DFT results

[PBE] Cs4HfGeCl12 in R-3m: calculated VBM–CBM gap = 2.6 eV
[PBEsol] PdPtSi4 in R-3m, +4.5% shear deformation between [1-100] and [0001]: calculated VBM–CBM gap = 0.0 eV
[PBEsol] TiHfSrBaO6 in Pmmm, biaxial ε_∥ = -2%, (100) plane: calculated VBM–CBM gap = 2.4 eV
[PBEsol] HgCdS2 in P3m1, +2% uniaxial deformation along [11-20] (remark: doubtful: the gap is so narrow that the bands may be crossed or inverted): calculated VBM–CBM gap = 0.0 eV
[GW (G₀W₀@PBE)] ZnSiN2 in R3m, biaxial ε_∥ = -2.4%, (0001) plane: calculated VBM–CBM gap = 2.1 eV
[r2SCAN+D4] Sb2S3, two-dimensional structure: calculated VBM–CBM gap = 0.9 eV
[rev-vdW-DF2] MnSnCl6 in R3, +1% biaxial strain in the (0001) plane: calculated VBM–CBM gap = 1.1 eV
[PBE] tetragonal BaNi2As2 in I4/mmm, +2% uniaxial strain along [001]: calculated VBM–CBM gap = 0.0 eV; vs expt.: unstrained BaNi2As2 (I4/mmm): band gap 0 eV (metallic, no gap)
[HSE06] Ge2SbInTe5 in P3m1, P3m1 ordering, 30% unlike pairs: calculated VBM–CBM gap = 0.0 eV
[LDA] AlGa2ScO6 in R3, biaxial ε_∥ = -0.75%, (0001) plane: calculated VBM–CBM gap = 4.3 eV
[HSE06@PBE] Zr2GeSiO8 in I-4: calculated VBM–CBM gap = 6.2 eV
[rev-vdW-DF2] GeSi3 in P3m1, at 2 GPa: calculated VBM–CBM gap = 0.3 eV
[r2SCAN] MoWO6 in Fm-3m, biaxial ε_∥ = +1.2%, (001) plane: calculated VBM–CBM gap = 0.4 eV
[revPBE] NbLuO4 in P-4m2, lattice fixed to that of ScNbO4: calculated VBM–CBM gap = 1.3 eV
[PBE] zinc-blende ZnS in F-43m: calculated VBM–CBM gap = 2.0 eV; vs expt.: band gap 3.6 eV (sphalerite, at Γ)
[BLYP] GaPb2BiO6 in Fm-3m: calculated VBM–CBM gap = 0.0 eV
[r2SCAN] HgGeO3 in R32, 3 GPa: calculated VBM–CBM gap = 0.0 eV
[PBEsol+D3(BJ)] PbSi5Ge4C2 in Cm, +1.5% biaxial strain in the (001) plane: calculated VBM–CBM gap = 0.0 eV
[PBE] wurtzite GaAs: calculated VBM–CBM gap = 0.1 eV; vs expt.: GaAs (zincblende, F-43m): band gap 1.42 eV (300 K, spectroscopic ellipsometry)
[PBEsol] Ge3N4 in P31c, +3.6% uniaxial deformation along [0001]: calculated VBM–CBM gap = 2.2 eV
[r2SCAN+D3(BJ)] SI2 in P4_2/mnm: calculated VBM–CBM gap = 1.2 eV
[HSE06] In2Zn2CdO6 in R3m: calculated VBM–CBM gap = 1.9 eV
[PBEsol] Mo5W3N8 in P-3m1, -3% (0001) biaxial strain, out-of-plane dimension fixed: calculated VBM–CBM gap = 0.0 eV
[r2SCAN] AuCaAs in P6_3/mmc, biaxial ε_∥ = +2%, (10-10) plane: calculated VBM–CBM gap = 0.0 eV